Simulation summary

At the PET-OMAD-S (machine-learned potential) level, A15 Mo₃Ga shows a longitudinal speed of sound in a polycrystal of 6.267 km/s, a transverse speed of sound in a polycrystal of 3.492 km/s and an elastic Debye temperature of 471.5 K.
At the DFT (PBEsol) level, double perovskite strontium aluminum tantalate (Fm-3m) (at 10 GPa) shows a bulk modulus of 227 GPa.
At the optB88-vdW level, Ra4Sr2Se5S (C2/m) (remark: doubtful: it includes the strain energy of another functional's geometry) shows a formation energy of -2.09 eV per atom.
At the HSEsol level, tetragonal AlB₂P₂As (I-4m2) (biaxial ε∥ = +2%, (001) plane) shows a calculated band gap of 1.29 eV.
At the PET-MAD-S 1.6 (machine-learned potential) level, CsK2BiF6 (R3) shows a bulk modulus of 26 GPa.
At the DFT-LDA level, monoclinic ScInN₂ (P2/m) shows a bulk modulus of 211 GPa.
At the LAK level, monoclinic calcium tungstate (P2/c) (remark: doubtful: it includes the strain energy of another functional's geometry) shows an energy relative to the I41/a structure of 44.84 meV/atom.
According to HSE06 hybrid DFT, cubic TiIrRhCd (F-43m) has a lowest optical phonon at the zone centre (negative if imaginary) of 169.7 cm⁻¹.
According to HSE06 hybrid DFT, cubic SrGeCl₆ (Fm-3m) has a bulk modulus of 24 GPa.
At the r2SCAN meta-GGA level, antiperovskite Ni₃InN shows a lowest optical phonon at the zone centre (negative if imaginary) of 122.2 cm⁻¹.
At the r²SCAN+rVV10 level, güggenite (MgCu₂O₃) shows a density of states within about 0.4 eV of the Fermi level of 0.345 states/eV per atom.
According to rMS-RPBEl, tetragonal ScInBiO₂ (I4mm) (biaxial ε∥ = +1.2%, (001) plane) has a calculated band gap of 0.00 eV.
At the r2SCAN meta-GGA level, monoclinic Ba₂CaPb₃S₆ (C2/m) shows a mean distance from Ca to its 6 nearest neighbours of 2.922 Å and a mean distance from Ba to its 6 nearest neighbours of 3.126 Å.
According to DFT (PBEsol), wolframite-type magnesium tungstate (P2/c) (applied [100]–[010] shear of +1.12%) has a calculated smallest direct gap of 3.468 eV. As measured, MgWO4 (P2/c) has an optical gap of 4.17 eV (at an unstated temperature, by ultraviolet–visible spectroscopy, on a sample made by solid-state reaction).
According to HSE06 hybrid DFT, tetragonal Ca₄La₄IrRu (I4/mmm) has a bulk modulus of 37 GPa.
According to r2SCAN meta-GGA, tetragonal Ca₅Cd (P4/mmm) has a density of states within about 0.4 eV of the Fermi level of 0.925 states/eV per atom and a highest zone-centre vibration of the computed cell of 171.2 cm⁻¹.